First-principles data

## monoclinic Zn3Ta2O8 (C2/c, No. 15), Ga_Zn center (site 2 of 2), 1-in-6 replacement
WC results
calculated largest energy gap near the Fermi level: 3.354 eV
calculated E_gap (HOMO-LUMO): 0.000 eV
lab value: undoped Zn3Ta2O8 (C2/c): band gap 4.5 eV (powder, UV-Vis diffuse reflectance)

## rhombohedral InBiTe2 (R3m, No. 160)
hybrid DFT (HSE06) results
calculated largest energy gap near the Fermi level: 0.557 eV
calculated E_gap (HOMO-LUMO): 0.557 eV

## CdSiP2 (I-42d), Te substituting for Si, 1 in 10
HSEsol results
calculated largest energy gap near the Fermi level: 0.936 eV
calculated E_gap (HOMO-LUMO): 0.813 eV
lab value: undoped CdSiP2 (I-42d): band gap 2.2 eV

## PbFCl-type BaFI, H_F center, 1-in-8 replacement
PBEsol+D3(BJ) results
calculated largest energy gap near the Fermi level: 3.939 eV
calculated E_gap (HOMO-LUMO): 3.939 eV

## YAuOSe (Cmme), S substituting for O, 1 in 8
optB88-vdW results
calculated largest energy gap near the Fermi level: 0.832 eV
calculated E_gap (HOMO-LUMO): 0.832 eV

## monoclinic CaZnTeO5 (C2/c, No. 15), Zn_Te^{×} center, 32 atoms/cell
DD-r2SCANH results
remark: doubtful
calculated largest energy gap near the Fermi level: 1.617 eV

## inverse perovskite Ca3SnO
hybrid DFT (HSE06) results
calculated largest energy gap near the Fermi level: 0.396 eV
calculated E_gap (HOMO-LUMO): 0.396 eV

## KCuSe (P63/mmc), P substituting for Se, 1 in 8
hybrid DFT (HSE06) results
remark: doubtful
calculated largest energy gap near the Fermi level: 1.232 eV

## Ga5As4Sb (I-4)
DFT-PBEsol results
calculated largest energy gap near the Fermi level: 0.297 eV
calculated E_gap (HOMO-LUMO): 0.297 eV

## rhombohedral InGa6P7 (R3m, No. 160)
hybrid DFT (HSE06) results
calculated largest energy gap near the Fermi level: 1.989 eV
calculated E_gap (HOMO-LUMO): 1.989 eV

## Ti3Ni4As4 (I-42m), neutral He interstitial, 33-atom cell
hybrid DFT (HSE06) results
calculated largest energy gap near the Fermi level: 1.129 eV
calculated E_gap (HOMO-LUMO): 1.129 eV

## HfZrO2Se2 (Pmm2), neutral Hf-on-Zr antisite, 24-atom cell
HSE06@PBE results
calculated largest energy gap near the Fermi level: 1.846 eV
calculated E_gap (HOMO-LUMO): 1.846 eV

## chalcopyrite CdGeAs2 (I-42d, No. 122), Zn_Cd center, 1-in-10 replacement
GW (G₀W₀@r2SCAN) results
calculated largest energy gap near the Fermi level: 0.407 eV
calculated E_gap (HOMO-LUMO): 0.407 eV
lab value: undoped CdGeAs2 (chalcopyrite, I-42d): band gap 0.54 eV

## C40 CrSi2 (P6_222, No. 180), Zn_Si center, 1-in-18 replacement
DFT-PBEsol results
remark: doubtful: the moment doesn't fit the electron count, so bands are partly filled on this k-mesh
calculated largest energy gap near the Fermi level: 0.242 eV
calculated E_gap (HOMO-LUMO): 0.000 eV
lab value: undoped CrSi2 (C40, P6222): band gap 0.35 eV (thermal gap, resistivity and Hall effect)

## rhombohedral Ba2LaRuO6 (R-3, No. 148), Lu_Ba center, 1-in-6 replacement
hybrid DFT (HSE06) results
remark: not the ground state; doubtful
calculated largest energy gap near the Fermi level: 1.289 eV

## monoclinic Rb2Ag2GeS4 (C2/c, No. 15), Ca_Ag center (site 1 of 2), 1-in-8 replacement
hybrid DFT (HSE06) results
calculated largest energy gap near the Fermi level: 1.680 eV
calculated E_gap (HOMO-LUMO): 0.000 eV